DFT results

Formula, Space group, Case, Functional, Average volume per atom [Å3/atom], observed
FePt2Zn, P4/mmm, "biaxial ε∥ = +2.4%, (001) plane", r²SCAN, 14.4, -
BaMgMnO4, I4mm, -, r²SCAN, 13.5, -
KMgIrCl6, P312, -, PET-MAD-S 1.6 (machine-learned potential), 26.7, -
Zr3AlO, Cmcm, "biaxial ε∥ = +1%, (001) plane", r²SCAN, 17.5, -
Sc2TiZnN, P4/mmm, -3% uniaxial strain along [001], PBEsol, 15.1, -
Pb4SnSe5, R-3m, at 3 GPa, SG4, 26.4, -
MgVGaO4, Imma, -, PBEsol, 10.2, -
ZrTiMo2Si2, Pmn21, -, HSE06, 15.8, -
Ga3PAs2, I-4m2, -, PET-OMAD-S (machine-learned potential), 21.8, -
Bi3InS6, R3m, external pressure of 0.5 GPa, r²SCAN+D3(BJ), 24.7, -
BiMoN3, Ama2, "ε_[100] = +2%, uniaxial", r²SCAN, 15.7, -
Mo4Co2CuNi, Pmm2, -, r²SCAN, 12.9, -
Ba2BiSbO6, R-3, +1% biaxial strain in the (0001) plane, PET-MAD-S 1.6 (machine-learned potential), 15.9, unstrained Ba2BiSbO6 (R-3): volume = 15.66 Å³/atom (diffraction)
La4PdCuZn2, P-6m2, -, BEEF-vdW, 27.7, -
Ta4RhIn, I422, -, optB86b-vdW, 18.1, -
TaCoNiPt, F-43m, -, MS2, 13.0, -
TaW3, Immm, "biaxial ε∥ = -1.5%, (100) plane", EAM (force field), 16.0, -
Zr3Pt2Si4, C2/m, +0.75% biaxial strain in the (010) plane, r²SCAN, 16.9, -
Ti2NbAl9, C2/m, "biaxial ε∥ = +1%, (001) plane", PET-MAD-S 1.6 (machine-learned potential), 15.9, -
Pt5Se9Te, Cm, -3.6% uniaxial strain along [001], rev-vdW-DF2, 20.9, -
La2Y4Li5Au, I4/mmm, -, r²SCAN, 26.2, -
SnPbMg2Se2Te2, P3m1, "biaxial ε∥ = -1%, (0001) plane", r²SCAN, 31.6, -
MgMnRu4Ga2, P4/mmm, external pressure of 5 GPa, PBEsol, 13.1, -
BaF2, P63/mmc, at 4 GPa, PBEsol, 15.4, BaF2 (Fm-3m) at ambient pressure: volume = 19.86 Å³/atom (diffraction)